Within DFT (LDA), an isolated sheet of Bi3SbTe6 [Pm] (1L) (remark: doubtful: it includes the strain energy of another functional's geometry) is found to have an energy of formation of -0.13 eV per atom.
Within PBE+D3(BJ), a neutral vanadium antisite on the W site (site 1 of 2) in MoS8VW2 [Pmm2] (24 atoms/cell) is found to have a mean outward shift of the defect site's first shell of neighbours of -0.053 Å and a largest shift of a host atom of 0.055 Å.
A (10-10) thin film of As2MnNb (approximately 9 Å thick, with Bi on the outermost As sites) was studied in DFT-PBEsol, where its density of states within about 0.2 eV of the Fermi level equals 0.776 states/eV per atom, its spin polarisation near the Fermi level equals -38.06 % and its largest spin moment on one atom equals 3.343 μB.
An isolated sheet of 1T-hafnium(IV) sulfide [P-3m1] (3-layer) was studied in PBE+D3(BJ), where its computed band gap equals 1.09 eV. Experimentally, bulk HfS2 (CdI2-type layered hexagonal, P-3m1) has a band gap of 2.01 eV (single crystal, 300 K, optical absorption).